{"formula": "Hf3Zr5O15", "sg": "No. 1", "xc": "DD-r2SCANH with spin-orbit coupling", "calculated E_gap [eV]": 2.1}
{"formula": "TeO2 (tellurium(IV) oxide)", "sg": "No. 3", "lab value": "TeO2 (P41212): volume 14.70 Å³/atom (diffraction)", "xc": "PBEsol", "atomic volume [Å³ per atom]": 16}
{"formula": "ordered Mg0.75Cd0.25Te0.25Se0.75", "sg": "No. 8", "xc": "r2SCAN+rVV10", "formation energy [eV per atom]": -1.2}
{"formula": "Zr4Tl2AlN2", "sg": "No. 160", "xc": "r2SCAN", "net spin moment [μ_B/atom]": 0.0}
{"formula": "Rb2Ba2HfNb2O10", "sg": "No. 63", "xc": "r2SCAN", "formation energy [eV per atom]": -3.1}
{"formula": "Sc3TiO6", "sg": "No. 206", "xc": "r2SCAN+U", "formation energy [eV per atom]": -3.8}
{"formula": "Na4Zr3O8", "sg": "No. 213", "xc": "r2SCAN", "K0 [GPa]": 68}
{"formula": "ScHfTi2N4", "sg": "P63/mmc", "xc": "r2SCAN", "atomic volume [Å³ per atom]": 10}
{"formula": "C15 NaAu2", "xc": "r2SCAN-L", "formation energy [eV per atom]": -0.4}
{"formula": "MoGeSi", "sg": "No. 63", "xc": "r2SCAN", "formation energy [eV per atom]": -0.3}
{"formula": "Th3UC4", "sg": "No. 123", "xc": "r2SCAN+rVV10", "density [g/cm3]": 11.14, "cohesion energy [eV per atom]": 7.35, "density of states at the Fermi level [per eV per atom]": 0.546}
{"formula": "Ho5Pt4", "sg": "No. 62", "case": "(100) facet", "xc": "r2SCAN", "γ_surf [J m⁻²]": 1.2}